| crystal | symmetry | system | functional | remark | highest zone-center phonon [cm⁻¹] | observed |
|---|---|---|---|---|---|---|
| In3B2AlSb6 | C222, #21 | - | SevenNet-0 (machine-learned potential) | doubtful: it relaxed to a cell whose proportions differ from the given one's by over 8%; without LO-TO splitting | 509 | - |
| ZnHgSSe | R3m, #160 | - | DFT (PBE) | without LO-TO splitting | 278 | - |
| RhLiO2 | Fd-3m, #227 | - | PET-OMat-S (machine-learned potential) | without LO-TO splitting | 503 | - |
| SnFe2BaO6 | P4/mmm, #123 | - | PET-OMat-S (machine-learned potential) | without LO-TO splitting | 561 | - |
| NbTaP2 | Imm2, #44 | - | DFT (PBE) | without LO-TO splitting | 392 | - |
| SnTiMg2O6 | R3, #146 | - | rigid-ion Morse (force field) | without LO-TO splitting | 772 | - |
| In2RuLi | Fm-3m, #225 | (110)-plane biaxial strain: +4.5%, cell clamped out of plane | DFT (PBEsol) | without LO-TO splitting | 332 | - |
| rhombohedral GaLaO3 | R-3c, #167 | -0.75% isotropic strain within the (0001) plane | DFT (PBEsol) | without LO-TO splitting | 711 | - |
| cubic HgTe | F-43m, #216 | - | DFT (PBEsol) | without LO-TO splitting | 110 | HgTe (zinc blende, F-43m): highest zone-centre phonon = 116 cm⁻¹ (film, 1.5 K, resonant Raman scattering) |
| Zn2SSe | P3m1, #156 | +2.4% isotropic strain within the (0001) plane | DFT (PBEsol) | without LO-TO splitting | 325 | - |
| GaBaGeH | P3m1, #156 | +3% isotropic strain within the (11-20) plane | DFT (PBE) | without LO-TO splitting | 1062 | - |
| In3P2As | P3m1 | - | PET-OMat-S+D3(BJ) (machine-learned potential) | without LO-TO splitting | 321 | - |
| SnSiO4 | Cmmm | on the lattice of SnGeO4 | DFT (PBEsol) | without LO-TO splitting | 731 | - |
| AuAg4 | R-3m | - | PET-OMAD-S (machine-learned potential) | without LO-TO splitting | 172 | - |
| Mg4SiGe | P4/mmm | - | DFT (PBE) | without LO-TO splitting | 326 | - |
| Cd3S2Te | P3m1, #156 | -3% isotropic strain within the (0001) plane | DFT (PBE) | without LO-TO splitting | 282 | - |